| Compound | Space group | Case | measured | Functional | Result |
|---|---|---|---|---|---|
| NiTi$_{2}$B$_{2}$ | Immm, no. 71 | - | - | r²SCAN | incompressibility 224 GPa |
| AgCl | Pm-3m | - | AgCl (Fm-3m): cohesive energy = 533.3 kJ/mol (enthalpy of atomisation at 298.15 K); AgCl (chlorargyrite, Fm-3m): density = 5.55 g/cm³ | r²SCAN | ρ$_{calc}$ 6.08 g cm⁻³; formation energy with respect to competing phases 122 meV atom⁻¹; cohesive energy (E$_{coh}$) 2.60 eV atom⁻¹ |
| Lu3Zn4 | I4/mmm | - | - | r²SCAN | magnetic moment 0.00 μB per atom |
| BiAuBa$_{2}$ | Fm$\bar{3}$m, no. 225 | spin-restricted | - | r²SCAN+rVV10 | G 17 GPa; E-modulus 45 GPa |
| PtCs | P6$_{3}$/mmc, no. 194 | - | - | r²SCAN+rVV10 | ρ$_{calc}$ 7.65 g cm⁻³; cohesive energy (E$_{coh}$) 3.49 eV atom⁻¹; N(E$_{F}$) 0.47 per eV per atom |
| Ag$_{4}$SrSb$_{2}$ | R$\bar{3}$m, no. 166 | - | - | GGA-PBE | ρ$_{calc}$ 7.56 g cm⁻³; formation energy with respect to competing phases 12 meV atom⁻¹; cohesive energy (E$_{coh}$) 2.76 eV atom⁻¹; N(E$_{F}$) 0.142 per eV per atom |
| EuTa2NbO6 | Immm | - | - | r²SCAN | magnetic moment 0.70 μB per atom |
| RaRbBr$_{3}$ | Pnma, no. 62 | - | - | HSE | theoretical direct gap E$_{g}$^dir 5.05 eV |
| Hg$_{2}$CdO$_{6}$S | P$\bar{1}$, no. 2 | - | - | r²SCAN | formation energy -1.11 eV atom⁻¹ |
| WVO$_{4}$ | Cmmm, no. 65 | - | - | r²SCAN+U | maximum magnetic moment on an individual atom 1.55 μ_B; saturation magnetization 0.53 T; E(lowest non-FM order) − E(FM) 4.9 meV per magnetic atom |
| TaLaN$_{3}$ | Pbam, no. 55 | - | - | HSE | theoretical band gap 0.81 eV |
| HfYO$_{2}$N | P2$_{1}$2$_{1}$2$_{1}$, no. 19 | - | - | r²SCAN | average volume per atom 12.8 A^3/atom |
| WVTi$_{2}$C$_{4}$ | I4/mmm, no. 139 | - | - | r²SCAN | ρ$_{calc}$ 7.99 g cm⁻³; cohesive energy (E$_{coh}$) 7.19 eV atom⁻¹; N(E$_{F}$) 0.41 per eV per atom |
| ordered CoI$_{1.5}$Cl$_{0.5}$ | P4$_{2}$nm, no. 102 | - | - | r²SCAN+rVV10 | ρ$_{calc}$ 4.60 g cm⁻³; formation energy with respect to competing phases 32 meV atom⁻¹; cohesive energy (E$_{coh}$) 3.04 eV atom⁻¹ |
| GaBaGeH | P3m1, no. 156 | - | - | GGA-PBE | average volume per atom 21.7 A^3/atom |
| WCrI$_{2}$Cl$_{4}$ | P$\bar{1}$, no. 2 | - | - | r²SCAN+U | ρ$_{calc}$ 4.13 g cm⁻³ |
| SnSr$_{2}$S$_{4}$ | Ama2, no. 40 | - | SnSr2S4 (orthorhombic): density = 3.66 g/cm³ (alternative orthorhombic cell, X-ray density) | HSEsol | theoretical direct gap E$_{g}$^dir 3.62 eV; theoretical band gap with SOC 3.58 eV; ρ$_{calc}$ 3.81 g cm⁻³; formation energy with respect to competing phases 8 meV atom⁻¹ |
| PdF3 | R-3c | - | volume = 12.78 Å³/atom (diffraction) | r²SCAN | average volume per atom 12.9 A^3/atom |
| CdSi4P4Cl2 | P-3m1 | - | - | r²SCAN+rVV10 | ρ$_{calc}$ 2.94 g cm⁻³; formation energy with respect to competing phases 24 meV atom⁻¹; cohesive energy (E$_{coh}$) 3.89 eV atom⁻¹ |
| Os$_{2}$LuSi$_{2}$ | I4/mmm, no. 139 | - | - | r²SCAN | ρ$_{calc}$ 12.48 g cm⁻³; formation energy with respect to competing phases -92 meV atom⁻¹; cohesive energy (E$_{coh}$) 6.72 eV atom⁻¹; N(E$_{F}$) 0.54 per eV per atom |
| Pt$_{3}$Fe$_{2}$Na | P6/mmm, no. 191 | - | - | r²SCAN | formation energy -0.20 eV atom⁻¹ |
| Au3Ga | Pmmn | - | - | r²SCAN | magnetic moment 0.00 μB per atom |
| ScWN3 | R3c | - | - | r²SCAN | formation energy -1.10 eV atom⁻¹ |
| Co$_{5}$N | I4/m, no. 87 | - | - | r²SCAN | ρ$_{calc}$ 8.46 g cm⁻³; formation energy with respect to competing phases 117 meV atom⁻¹; cohesive energy (E$_{coh}$) 4.62 eV atom⁻¹; N(E$_{F}$) 0.42 per eV per atom |
| Fe3BO6 | Pnma | - | - | r²SCAN+U | formation energy -1.95 eV atom⁻¹ |
| FeCaSiN$_{3}$ | Cc, no. 9 | - | - | a test of r²SCAN's magnetic order (no splitting calculated) | average altermagnetic splitting ⟨ΔE⟩ from HSE06 0.000 eV |
| Cs2Ag2HfTe4 | P42/mcm | - | - | GGA-PBE | formation energy -0.79 eV atom⁻¹ |
| IrAgF$_{7}$ | C2, no. 5 | - | IrAgF7 (Pnma): volume = 15.35 Å³/atom (diffraction) | r²SCAN | average volume per atom 16.5 A^3/atom |
| Tl4BrCl3 | Pmmm | - | - | r²SCAN+rVV10 | formation energy -1.15 eV atom⁻¹ |
| V$_{4}$MnO$_{5}$ | R$\bar{3}$m, no. 166 | - | - | r²SCAN+U | ρ$_{calc}$ 5.51 g cm⁻³; formation energy with respect to competing phases 33 meV atom⁻¹ |
| V$_{4}$Sb$_{2}$H | I4/mmm, no. 139 | - | - | r²SCAN | ρ$_{calc}$ 6.75 g cm⁻³; formation energy with respect to competing phases -7 meV atom⁻¹; cohesive energy (E$_{coh}$) 4.02 eV atom⁻¹; N(E$_{F}$) 0.31 per eV per atom |
| 3R-niobium disulfide | - | - | - | optB86b-vdW | average volume per atom 19.3 A^3/atom |